Calculated properties

InTlCs2I4 (P2/m) was studied in mTASK, where its me* equals 0.72 m_0.

Zn2AlFe9 (P-3m1) was studied in DFT-PBEsol, where its D(E) averaged from about 0.4 eV below to about 0.4 eV above EF equals 0.854 states/eV per atom, its degree of spin polarisation around EF equals -5.56 %, its Voigt–Reuss–Hill shear modulus equals 53.45 GPa, its polycrystalline Young's modulus (Hill) equals 143.5 GPa, its max. Γ phonon freq. (computed cell) equals 379.8 cm^-1 and its maximum local spin moment equals 2.324 Bohr magnetons.

Within PET-MAD-S 1.6 (machine-learned potential), Ta2Nb (Fd-3m) is found to have an enthalpy of formation of 0.20 eV atom⁻¹.

magnesium thioaluminate (R-3m) was studied in vdW-DF3-opt2, where its lowest q = 0 optical phonon frequency ν_opt (minus sign if imaginary) equals 57.65 cm^-1.

CsCl-type cobalt monosilicide was studied in MS-B86bl, where its net magnetization equals 0.46 Bohr magnetons per atom.

AgGeNO (Pmc2_1) was studied in r²SCAN+D3(BJ)-ATM, where its ε(0) equals 8.2.

Ca3SnF2 (Cmcm) was studied in PET-MAD-S 1.6 (machine-learned potential), where its lowest q = 0 optical phonon frequency ν_opt (minus sign if imaginary) equals 55.52 cm^-1.

Within DFT-r2SCAN, Hg6S2Se3Te (P3m1) is found to have a volumetric mass density of 7.704 g cm⁻³, a mean nearest-neighbour distance of 2.637 Å, an a-axis lattice constant of 4.354 Å, a c lattice constant of 21.43 Å and an average distance from the Hg site to its 4 nearest neighbors of 2.673 Å.

Within DFT-PBEsol, MgNaAgSnS4 (I-4) (+2.4% uniaxial strain along [001], other dimensions held) is found to have a lowest q = 0 optical phonon frequency ν_opt (minus sign if imaginary) of 51.69 cm^-1, a mean high-frequency relative permittivity of 5.607 and a n_avg (long-wavelength limit, mean over directions) of 2.368.

SnNi5Sb (P4/mmm) (on the lattice of Pt5SnSb) was studied in vdW-DF3-opt1, where its D(E) averaged from about 0.2 eV below to about 0.2 eV above EF equals 0.775 states/eV per atom.

Nb4Rh4BiSb3 (P-43m) was studied in DFT-PBEsol, where its net magnetization equals 0.25 Bohr magnetons per atom.

Within PBEsol+SOC, PtCuPd4Fe2 (Cmmm) (at 16 GPa) is found to have a D(E) averaged from about 0.2 eV below to about 0.2 eV above EF of 0.677 states/eV per atom, a maximum local spin moment of 3.112 Bohr magnetons and a max. abs. orbital moment on a single atom of 0.086 Bohr magnetons.

Within DFT-r2SCAN, Sn2AgBr5 (C2/c) is found to have a me* of 0.70 m_0.

Within DFT-PBEsol, Sc6P3TeSe2 (C2/m) is found to have an average volume per atom of 19.7 Å3/atom.

Within HSE06+BSE, lead bismuth oxyiodide (I4mm) is found to have a reflectivity at 589 nm of 24.86 % and a n(589 nm) of 2.989.

Sn2PdAg5 (I4/mmm) was studied in DFT (LDA) (remark: doubtful: the cell and its end members may not have kept one structure), where its mixing energy relative to Pd3Sn and Ag3Sn in the Pm-3m structure equals 3.992 meV atom⁻¹.

lead disulfide (Pnnm) was studied in DFT-HSE06, where its average volume per atom equals 28.3 Å3/atom.

Within GW (G0W0 from PBE), CaC2 (P42/mnm) is found to have a calculated VBM–CBM gap of 3.84 eV.

CsK3Zn2Se4 (Cm) was studied in EV93 (remark: doubtful), where its direction-averaged hole mass mh (harmonic mean) equals 1.824 m_0.

Within mBJ, Tl3KF4 (Pm) (remark: doubtful) is found to have a direction-averaged hole mass mh (harmonic mean) of 1.814 m_0.

Mo3Mn3Ir3Si2Ge (Imm2) was studied in DFT-r2SCAN (remark: doubtful), where its average volume per atom equals 13.6 Å3/atom.

Within AM05, AlGaCu4TiSc (P4/mmm) is found to have an enthalpy of formation of -0.36 eV atom⁻¹.

HgZn4Te5 (Imm2) was studied in DFT-PBEsol, where its calculated VBM–CBM gap equals 0.67 eV.

Within DFT-HSE06, nickel(II) selenide (Fm-3m) is found to have an average volume per atom of 15.0 Å3/atom. Experimentally, NiSe (P63/mmc) has a volume of 15.51 Å³/atom (diffraction).